Simulation summary

formula & space group & system & expt. & theory & remark & result \\
\hline
Sb$_{2}$Se$_{2}$Te & - & ultrathin sheet, biaxial in-plane strain ε = +4.5% & - & GGA-PBE & - & lowest optical phonon at the zone centre (negative if imaginary) 30.66 cm⁻¹ \\
GaAl$_{3}$Sb$_{2}$As$_{2}$ & Pm, No. 6 & - & - & r²SCAN & - & lowest optical phonon at the zone centre (negative if imaginary) 55.86 cm⁻¹ \\
L12 PdCo$_{3}$ & - & - & - & PET-OMat-S (machine-learned potential) & - & lowest optical phonon at the zone centre (negative if imaginary) 109.4 cm⁻¹ \\
Ga$_{2}$Al$_{5}$As$_{5}$Sb$_{2}$ & R3m, No. 160 & - & - & PET-OMAD-S (machine-learned potential) & - & lowest optical phonon at the zone centre (negative if imaginary) 31.52 cm⁻¹ \\
Na$_{2}$LiSbO$_{4}$ & P$\bar{6}$m2, No. 187 & - & - & MACE-MPA-0 (machine-learned potential) & - & lowest optical phonon at the zone centre (negative if imaginary) 95.88 cm⁻¹ \\
InS & - & sheet & - & GGA-PBEsol & - & lowest optical phonon at the zone centre (negative if imaginary) 44.37 cm⁻¹ \\
hexagonal La2O2S & P-3m1 & -1.2% biaxial strain in the (11-20) plane & unstrained La2O2S (P-3m1): electronic permittivity 4.67, refractive index 2.21 & GGA-PBEsol & - & lowest optical phonon at the zone centre (negative if imaginary) 107.7 cm⁻¹; mean electronic relative permittivity 5.405; long-wavelength refractive index (mean over directions) 2.325 \\
Be & P63/mmc & - & - & vdW-DF & doubtful & lowest optical phonon at the zone centre (negative if imaginary) 488.6 cm⁻¹ \\
Mo$_{2}$Nb$_{3}$C$_{2}$N$_{3}$ & Amm2, No. 38 & - & - & SevenNet-0 (machine-learned potential) & - & lowest optical phonon at the zone centre (negative if imaginary) 72.65 cm⁻¹ \\
SnSi$_{4}$C$_{5}$ & P3m1, No. 156 & - & - & PET-OMAD-S+D3(BJ) (machine-learned potential) & - & lowest optical phonon at the zone centre (negative if imaginary) 99.04 cm⁻¹ \\
Ti$_{4}$GaAl$_{3}$ & Cmmm, No. 65 & - & - & PET-OMAD-S (machine-learned potential) & - & lowest optical phonon at the zone centre (negative if imaginary) 144.6 cm⁻¹ \\
In2Al2AsSb3 & Pmm2 & - & - & PET-OMAD-S (machine-learned potential) & - & lowest optical phonon at the zone centre (negative if imaginary) 40.15 cm⁻¹ \\
Sb2SeTe2 & - & sheet, -1% uniaxial strain along a shortest lattice vector & - & MACE-MPA-0 (machine-learned potential) & - & lowest optical phonon at the zone centre (negative if imaginary) 49.55 cm⁻¹ \\
Li2SrGa2 & I4/mmm & +3% biaxial strain in the (001) plane, other dimensions held & - & PET-OMat-S (machine-learned potential) & - & lowest optical phonon at the zone centre (negative if imaginary) 57.29 cm⁻¹ \\
LiScS$_{2}$ & R$\bar{3}$m, No. 166 & biaxial ε$_{∥}$ = -3%, (0001) plane & - & GGA-PBE & - & lowest optical phonon at the zone centre (negative if imaginary) 194.8 cm⁻¹ \\
RuVSi$_{4}$ & P4/mmm, No. 123 & - & - & SevenNet-0 (machine-learned potential) & - & lowest optical phonon at the zone centre (negative if imaginary) 147.5 cm⁻¹ \\
SnNbGe$_{2}$ & Pmm2, No. 25 & - & - & MACE-MPA-0 (machine-learned potential) & doubtful: it relaxed to a cell whose proportions differ from the given one's by over 8% & lowest optical phonon at the zone centre (negative if imaginary) -84.61 cm⁻¹ \\
chalcopyrite AgAlSe$_{2}$ & - & biaxial ε$_{∥}$ = -4.5%, (100) plane & - & PBE+D4 & - & lowest optical phonon at the zone centre (negative if imaginary) -25.40 cm⁻¹ \\
Li$_{2}$BiH$_{5}$ & I4/m, No. 87 & - & - & LDA & doubtful: the cell's symmetry or starting geometry may have kept it from a lower structure & lowest optical phonon at the zone centre (negative if imaginary) -2095 cm⁻¹ \\
hexagonal MoP & - & - & - & r²SCAN & - & lowest optical phonon at the zone centre (negative if imaginary) 399.2 cm⁻¹ \\
Rb$_{2}$Ca$_{2}$Cl$_{5}$Br & Cmmm, No. 65 & fixed Cs$_{2}$Ca$_{2}$Cl$_{5}$Br cell & - & rev-vdW-DF2 & - & lowest optical phonon at the zone centre (negative if imaginary) -45.66 cm⁻¹ \\
LiMg & P$\bar{6}$m2, No. 187 & under biaxial strain of +1.5% in the (10$\bar{1}$0) plane, other dimensions fixed & - & GGA-PBE & - & lowest optical phonon at the zone centre (negative if imaginary) 135.9 cm⁻¹ \\
rock-salt PbS & - & biaxial ε$_{∥}$ = -0.5%, (001) plane & - & GGA-PBE & - & lowest optical phonon at the zone centre (negative if imaginary) 46.75 cm⁻¹ \\
Cd3B2Pb3C2 & P-6m2 & - & - & PET-OMAD-S (machine-learned potential) & - & lowest optical phonon at the zone centre (negative if imaginary) -41.49 cm⁻¹ \\
K2PdC2 & P-3m1 & - & - & GGA-PBEsol & - & lowest optical phonon at the zone centre (negative if imaginary) 52.64 cm⁻¹; mean electronic relative permittivity 5.670; long-wavelength refractive index (mean over directions) 2.381 \\
L10 CuNi & - & ε = +3% along [100], all other strain components zero & - & GGA-PBEsol & - & lowest optical phonon at the zone centre (negative if imaginary) 191.8 cm⁻¹ \\
Ba$_{2}$OTe & R$\bar{3}$m, No. 166 & biaxial ε$_{∥}$ = +1.5%, (11$\bar{2}$0) plane & - & GGA-PBE & - & lowest optical phonon at the zone centre (negative if imaginary) -60.27 cm⁻¹; mean electronic relative permittivity 6.000; long-wavelength refractive index (mean over directions) 2.450 \\
WMoSe$_{3}$Te & P3m1, No. 156 & uniaxially strained by -1.5% along [1$\bar{1}$00] & - & PET-OMat-S+D3(BJ) (machine-learned potential) & - & lowest optical phonon at the zone centre (negative if imaginary) 23.86 cm⁻¹ \\
MnFe & P4/mmm & - & - & GGA-PBEsol & doubtful & lowest optical phonon at the zone centre (negative if imaginary) 163.8 cm⁻¹ \\
CoPd$_{2}$Ni$_{3}$ & C2, No. 5 & - & - & MACE-MPA-0 (machine-learned potential) & - & lowest optical phonon at the zone centre (negative if imaginary) 65.13 cm⁻¹ \\
MgF2 & Pa-3 & - & MgF2 (P42/mnm): refractive index 1.35 (at 4000 nm), size of the birefringence 0.012 (single crystal, green light, optically positive); MgF2 (rutile, P42/mnm): electronic permittivity 1.9 & LDA & - & lowest optical phonon at the zone centre (negative if imaginary) 117.1 cm⁻¹; mean electronic relative permittivity 2.112; long-wavelength refractive index (mean over directions) 1.453; birefringence (extraordinary less ordinary index) 0.000 \\
BaHf2O6Sr & P4/mmm & - & - & SevenNet-0 (machine-learned potential) & - & lowest optical phonon at the zone centre (negative if imaginary) 32.82 cm⁻¹ \\